DFT results

1. RbGaBr₃ (space group C2/m): PET-OMat-S (machine-learned potential) average volume per atom 40.3 Å³ per atom
2. GaAsS₃Se (space group P1): r2SCAN average volume per atom 25.2 Å³ per atom
3. Ca₂Mg₂SiGe (space group Pmc2₁): r2SCAN average volume per atom 22.9 Å³ per atom
4. Ba₂Lu₂O₅ (space group P4/mmm), P = 8 GPa: r2SCAN average volume per atom 16.0 Å³ per atom
5. Cd₂GeSe₄ (space group I-4): HSE06 average volume per atom 27.4 Å³ per atom
6. CsAuZnTe₂ (space group Cmme): MACE-MPA-0 (machine-learned potential) average volume per atom 37.1 Å³ per atom
7. La₃SbBiAs (space group C2/c): HSE06 average volume per atom 33.6 Å³ per atom
8. Cs2HgClBr3 (space group Immm): r2SCAN average volume per atom 38.9 Å³ per atom
9. CsKCd₂As₂ (space group C2/m): PET-OMAD-S (machine-learned potential) average volume per atom 31.7 Å³ per atom
10. BaNi₂P₂ (space group I4/mmm): r2SCAN average volume per atom 18.4 Å³ per atom
11. Ta₃W₂Mo (space group Cmm2): r2SCAN+rVV10 average volume per atom 16.7 Å³ per atom
12. MgCd3SeSTe2 (space group Pm): PET-MAD-S 1.6 (machine-learned potential) average volume per atom 30.4 Å³ per atom
13. SrAuAl₃ (space group I4mm): SOGGA average volume per atom 20.9 Å³ per atom
14. MgCdS₂ (space group P3m1), -1% uniaxial strain parallel to [1-100]: PBEsol average volume per atom 23.6 Å³ per atom
15. Nb₄AuC₂S (space group P-6m2): r2SCAN+D3(BJ) average volume per atom 14.2 Å³ per atom
16. MgMoCu₂ (space group P4/mmm): PBEsol average volume per atom 13.9 Å³ per atom
17. In₂GaAlSb₄ (space group Cm): PBEsol average volume per atom 31.7 Å³ per atom
18. Zn₃HgW₂O₈ (space group P1), -2.4% uniaxial strain parallel to [001]: PBEsol average volume per atom 13.7 Å³ per atom
19. MgGeBi₂ (space group I-42d): HISS average volume per atom 33.7 Å³ per atom
20. Be₂Cd₃STe₄ (space group Imm2): PBEsol average volume per atom 26.6 Å³ per atom
21. ScGa₃InN₅ (space group Imm2): PBEsol average volume per atom 10.5 Å³ per atom
22. Sn₄Ge₂Si₃C₃ (space group P1): MACE-MPA-0 (machine-learned potential) average volume per atom 19.6 Å³ per atom
23. TiMo₃ (space group Immm): HSE06 average volume per atom 15.4 Å³ per atom
24. Nb₂TiSiC₄ (space group P3m1), +0.8% uniaxial strain parallel to [11-20]: r2SCAN+SOC average volume per atom 13.0 Å³ per atom
25. LuSnO₂ (space group C2/m): HSE06 average volume per atom 16.7 Å³ per atom
26. B₂S₂Te₉ (space group C2): r2SCAN+D3(BJ) average volume per atom 29.2 Å³ per atom
27. ZrTiV₁₀ (space group C2/m): r2SCAN average volume per atom 14.4 Å³ per atom
28. BeZnCd₂SeTe₃ (space group Amm2): MACE-MPA-0+D3(BJ) (machine-learned potential) average volume per atom 28.3 Å³ per atom
29. AlAsO₄ (aluminum arsenate) (space group I-4): MACE-MPA-0 (machine-learned potential) average volume per atom 17.6 Å³ per atom [experiment: AlAsO4 (P3121): volume 13.61 Å³/atom (173 K, diffraction)]
30. CaAgCuSi2 (space group F222): BEEF-vdW average volume per atom 18.2 Å³ per atom
31. ZrIrCuAl (space group F-43m): HSE06 average volume per atom 15.5 Å³ per atom
32. Cd₃ZnS₂Te₂ (space group P3m1), P = 3 GPa: HSE06 average volume per atom 27.2 Å³ per atom